| crystal | space group | case | experimental value | functional | result |
|---|---|---|---|---|---|
| monoclinic Ni2CoCrB4 | #6 | +1.5% (001) biaxial strain | - | DFT (LDA) | density of states within about 0.2 eV of the Fermi level 0.458 states/eV per atom |
| Lu2AgGa | P4/mmm | at 6 GPa | - | PBE+SOC | density of states within about 0.2 eV of the Fermi level 0.524 states/eV per atom |
| monoclinic ordered W0.875Mo0.125 | #12 | - | - | DFT (LDA) | density of states within about 0.2 eV of the Fermi level 0.510 states/eV per atom |
| RuFe2Ni | P4/mmm | - | - | DFT (PBE) | density of states within about 0.2 eV of the Fermi level 1.697 states/eV per atom; spin polarisation near the Fermi level -24.12 %; largest spin moment on one atom 2.708 μB |
| Pt3NiSe4 | R3m | - | - | r²SCAN+rVV10 | density of states within about 0.2 eV of the Fermi level 0.533 states/eV per atom |
| alpha-Sn | - | -1.5% (001) biaxial strain | - | WC | density of states within about 0.2 eV of the Fermi level 0.073 states/eV per atom |
| α-Co | #194 | - | ordered moment 1.71 μB (powder, for Co) | DFT (LDA) | density of states within about 0.2 eV of the Fermi level 0.888 states/eV per atom; spin polarisation near the Fermi level -56.43 %; largest spin moment on one atom 1.592 μB |
| orthorhombic Ti2NF2Cl | #47 | ε_[010] = -2%, uniaxial | - | DFT (PBE) | density of states within about 0.2 eV of the Fermi level 0.441 states/eV per atom |